Within DFT-HSE06, BeSe (beryllium selenide) (F-43m, cubic) is found to have a calculated fundamental gap including SOC of 3.34 eV. As measured, it has a band gap of 4.2 eV.
ordered In0.5Ga0.5As (P-4m2, tetragonal) was studied in r²SCAN+rVV10, where its calculated fundamental gap including SOC equals 0.21 eV. When In0.5Ga0.5As (alloy) is measured, the band gap is 0.8 eV (polycrystal, 100 K, direct, n = 5e16 to 2.5e18 cm-3, photoconductivity).
CdSiAs2 (cadmium silicon arsenide) (I-42d, tetragonal) was studied in dielectric-dependent hybrid r²SCAN, where its calculated fundamental gap including SOC equals 1.57 eV. As measured, it has a band gap of 1.55 eV (chalcopyrite, at Γ).
Within dielectric-dependent hybrid r²SCAN, LaAlO3 (R-3c) is found to have a calculated fundamental gap including SOC of 6.18 eV. Experimentally, LaAlO3 (R-3c) has a band gap of 5.6 eV (perovskite).
ordered In0.5Ga0.5Sb (P-4m2, tetragonal) was studied in dielectric-dependent hybrid r²SCAN, where its calculated fundamental gap including SOC equals 0.08 eV. In the lab, In0.5Ga0.5Sb (alloy, F-43m) shows a band gap of 0.43 eV.
Within DFT-HSE06, GaSe (gallium selenide) (P-6m2, hexagonal) is found to have a calculated fundamental gap including SOC of 1.81 eV. In the lab, it shows a band gap of 2.0 eV (300 K).